In experiments on undoped MgGeO3 (Pbca), the optical gap is 5.68 eV (polycrystal, 295 K, diffuse reflectance).
Q: What does TASK give for a substitutional Ir impurity at the Mg site in post-perovskite MgGeO3 (#63) (site fraction 1/6)?
A: The calculated widest gap in the density of states around EF is 1.749 eV and the calculated gap between the highest occupied and lowest unoccupied levels is 1.194 eV.

Task: estimate the PET-MAD-S 1.6 (machine-learned potential) result for SrMg2SnSi (#107).
Answer: softest optical mode frequency at q = 0 (negative if unstable) 98.31 cm⁻¹

Q: What does r2SCAN+D3(BJ)-ATM+SOC give for a 2D sheet of SiSbSe3 (#148) (1 layer thick)?
A: The effective mass of electrons is 0.19 m_0.

Task: estimate the DFT-HSE06 result for MgCoPd6 (#123).
Answer: density of states N(E) averaged over approximately EF ± 0.4 eV 0.516 states/eV per atom, near-EF spin polarization -41.14 % and highest spin moment of any atom 2.554 μB

Q: What does EAM (force field) give for the (110) surface of Ti3MoCu2 (P4/mmm) (4.4 Å film)?
A: The surface formation energy is 1.64 J/m2.

Q: What does r2SCAN+rVV10 give for Ta3Zn2N (#213)?
A: The mean atomic volume is 13.9 Å3/atom.

Task: estimate the DFT-HSE06 result for a substitutional Al impurity at the Si site in HfSn2SiO8 (#119) (site fraction 1/4).
Answer: calculated widest gap in the density of states around EF 3.474 eV, calculated gap between the highest occupied and lowest unoccupied levels 0.539 eV, net magnetic moment of the simulation cell (spin only) 1 μB and highest spin moment of any atom 0.220 μB

Task: estimate the DFT-r2SCAN result for a Be substitutional in alpha-Co (#194) (site fraction 1/36).
Answer: lattice constant a 2.468 angstrom, length of lattice vector c 4.003 angstrom, average bond length at the dopant site (12 nearest neighbors) 2.440 angstrom and ΔV_atom/V_atom -0.244 %

Task: estimate the r2SCAN-L result for a (100)-oriented NiCu3 surface (#139) (d_slab = 8.9 Å).
Answer: density of states N(E) averaged over approximately EF ± 0.2 eV 0.483 states/eV per atom

Q: What does DFT-HSE06 give for a (11-20)-oriented NiPtO3 surface (#148) (d_slab = 5.1 Å) (remark: not the ground state)?
A: The highest spin moment of any atom is 1.638 μB.

Q: What does DFT-r2SCAN give for the (11-20) surface of CaMgCu2P2 (P-3m1) (5.9 Å film)?
A: The electron affinity χ is 3.73 eV.

Task: estimate the DFT-PBEsol result for a neutral vacancy on the Pd sublattice (next to 2 Al and 10 Pd) in Pd7Al (#225) (supercell size: 32 atoms, chemical potential limit: Al-rich).
Answer: E_form 1.15 eV